Computed values

compound & symmetry & system & theory & remark & result & observed \\
\hline
bare monoclinic HfO2(001) & - & C atom (bonded to 2 C and N) of intact adsorbed aniline, coverage 0.95 per nm² & r2SCAN ΔSCF on r2SCAN+rVV10 geometries & its lab check passed, but had no case like this; the surface is metastable, as it has a lower form & C 1s core-electron binding energy (CEBE) from the adsorbate-free substrate's vacuum level on a scale anchored to one measured line 291.50 eV & - \\
β-Si$_{3}$N$_{4}$(0001) with surface group densities of 6.0 nm⁻² (OH) and 6.0 nm⁻² (NH) & - & reaction Ru(PhEt)(Et-chd) → RuC8H12(H)* + C8H10* (addition of the surface's N-H to its Et-chd ligand and its Ru, with what it took from the surface in brackets, in which further bonds part too; Ru(PhEt)(Et-chd) = (1-ethyl-1,4-cyclohexadiene)(ethylbenzene)ruthenium), cell footprint 1.50 nm², gas pressure set to 10 Pa & transition-state theory on ωB97M-V//r2SCAN+rVV10 & r2SCAN+rVV10 missed its lab check on sticking probabilities; a higher saddle may lie on the way; a lower path may exist; a spin crossing wasn't calculated; the slab has a lower form; with estimated vibrations & log k (base 10, k in s⁻¹) for the surface reaction from the adsorbed state at 250 °C -14.5 & - \\
ZnInGaO4 & R3m & B on Zn's site, ordered model, charge +1, no free-carrier scattering, 1e20 defects/cm³, 300 K, relaxation-time approximation & HSE06 (partly with r2SCAN force constants) + T-matrix and Boltzmann transport & the same calculation in r2SCAN missed its lab check on dopants that give free carriers; the defect's scattering is probably a little low; the real, disordered material conducts heat much less well & phonon frequency f_50 at 50% of the accumulated κ$_{ph}$ 1.3 THz; phonon MFP at 50% thermal conductivity accumulation 300 nm & - \\
acidic Si–C hydrolysis (cluster: Si(CH$_{3}$)$_{2}$(OH)-CH$_{3}$, model for: low-k SiCOH, etchant: aq. H$_{3}$O⁺) & - & 3 added explicit waters, c(etchant) = 1 mol/L, direct no-adduct path instead of the lowest path located & PBE0-D3(BJ)/SMD//B3LYP-D4 & this method missed its lab check; probably too high, as the hydronium must stay beside the bond & Gibbs free energy barrier at 25 °C (largest rise from the reactants or any preceding minimum) 155.6 kJ/mol & - \\
HfCp(NMe2)3 adsorbed on bare W(110) & - & adsorbed without dissociation, 0.88/nm² & rev-vdW-DF2 & - & shortest N(adsorbate)-W(surface) bond length 2.27 angstrom & - \\
aniline adsorbed on fluorinated rutile TiO2(110), with 5.2 terminal F and 5.2 bridging F per nm² & - & adsorbed without dissociation, 0.87/nm² & HSE06-D3//r2SCAN+rVV10 & not checked against measurements; the program warned about an electronic state; the gap nearly closes, so it's sensitive to the cell and method; depends on the slab's thickness; the surface is metastable, as it has a lower form & adsorbate binding energy E$_{b}$ (more negative = stronger binding) -0.93 eV & - \\
dissociation of adsorbed AlH$_{3}$(N(CH$_{3}$)$_{3}$) into adsorbed AlH$_{3}$ and adsorbed N(CH$_{3}$)$_{3}$ on Al/Co-terminated CoAl(110) & - & - & harmonic transition-state theory on r2SCAN+rVV10//rev-vdW-DF2 & the same calculation in rev-vdW-DF2 missed its lab check on barriers; it probably has a faster way to split; the slab's lower magnetic state isn't used & decadic logarithm of the forward rate coefficient in s⁻¹ at 200 °C 5.3; decadic logarithm of the forward rate coefficient in s⁻¹ at 300 °C 6.8; decadic logarithm of the forward rate coefficient in s⁻¹ at 400 °C 7.9; log10 of the reverse rate constant in s⁻¹ at 300 °C, per site at unit coverages 9.2; log10 of the reactive sticking coefficient at 300 °C 0.0 & - \\
conversion of adsorbed CCHCH$_{2}$CHCCH$_{2}$CH$_{2}$CHO and adsorbed oxygen into adsorbed CCHCH$_{2}$CCCH$_{2}$CH$_{2}$CHO and adsorbed OH on Ru(0001) & - & - & harmonic transition-state theory on r2SCAN+rVV10//rev-vdW-DF2 & the same calculation in rev-vdW-DF2 missed its lab check on barriers & log₁₀(k$_{1}$/s⁻¹), forward step, per site with θ = 1 for each adsorbed reactant, T = 200 °C -1.4; log₁₀(k$_{1}$/s⁻¹), forward step, per site with θ = 1 for each adsorbed reactant, T = 300 °C 1.2; log₁₀(k$_{1}$/s⁻¹), forward step, per site with θ = 1 for each adsorbed reactant, T = 400 °C 3.0; log10 of the reverse rate constant in s⁻¹ at 300 °C, per site at unit coverages 1.5 & - \\
amorphous Ga-Zn oxide (Ga:Zn = 5:1) & - & Ga atom (bonded to 5 O at 1.84 to 2.04 Å), defect-free, quenched sample 2 & r2SCAN with semicore states & such values missed their lab check; a learned potential made the glass; the sign means little, as η is near 1 & ⁷¹Ga quadrupole coupling C_Q (eQV_zz/h) -10.1 MHz & - \\
reaction Al(N(CH3)2)2(CH3)* → Al(N(CH3)2)2* + CH3* on Al-terminated γ-TiAl(110) & - & - & optB88-vdW//rev-vdW-DF2 & the same calculation in rev-vdW-DF2 missed its lab check; the saddle has no imaginary mode on a rigid slab & energy barrier for the surface reaction from the adsorbed initial state 0.80 eV; energy of the activated complex relative to the reactant in the gas phase -1.89 eV & - \\
gas-phase reaction [GaI3]2 → 2 GaI3 & - & - & PBE0-D3(BJ) & - & enthalpy of dissociation at 298 K 81.9 kJ/mol; reaction entropy change at 298 K, 1 bar 178 J/(mol K) & - \\
MoHCl$_{4}$/Mo(110) adsorption system & - & - & rev-vdW-DF2 & some starts fell apart, so it may be short-lived & Bader charge on the adsorbate (net) -1.77 e; adsorption-induced work function change at a coverage of one adsorbate per 1.12 nm² 0.15 eV; highest harmonic wavenumber of the adsorbate 1683 cm^-1 & - \\
α-quartz SiO$_{2}$ & P3$_{2}$21 & (As$_{Si}$ + Mg$_{Si}$) complex, charge 0, spin 1/2, about C1 symmetry, nucleus: Si with 4 O at 1.61 to 1.63 Å, 3.77 Å from the atom with the most spin & r2SCAN on HSE06 geometries & HSE06, which gave the structure, may spread the hole too far; the isotropic part lacks core polarization & isotropic ²⁹Si hyperfine parameter A$_{iso}$ 17.1 MHz; anisotropic ²⁹Si hyperfine constant b (A∥ = a + 2b) -1.17 MHz & - \\
amorphous In-Zn oxide (In:Zn = 1:3) & - & Zn atom (bonded to 4 O; to 5 O without the defect; 3.43 Å from the defect) at interstitial H (charge -1; as H on metal; nearest metals In at 2.0 Å, In at 2.1 Å, Zn at 2.4 Å, Zn at 2.6 Å and Zn at 2.7 Å) & HSE06 on r2SCAN geometries & such values missed their lab check; a learned potential made the glass; usually not the lowest form at this charge & ⁶⁷Zn NMR quadrupolar coupling parameter C_Q -11.6 MHz & - \\
tetragonal LaAg$_{2}$Si$_{2}$ & I4/mmm & - & DFT-r2SCAN & - & lattice parameter a 4.312 angstrom; cell parameter along the c axis 10.636 angstrom & a = 4.295, c = 10.64 Å (diffraction) \\
diamond-cubic Ge & Fd$\bar{3}$m & (As$_{Ge}$ + H$_{i}$) complex, at the measured lattice, charge 0, atom: Ge with 3 Ge at 2.44 to 2.46 Å and 1 As at 2.47 Å, 2.5 Å from the defect & PBEsol ΔSCF on r2SCAN geometries & such values missed their lab check; one k-point can split like atoms by about 0.3 eV & Ge 2p core-electron binding energy shift (ΔCEBE) relative to the pristine lattice 0.15 eV & - \\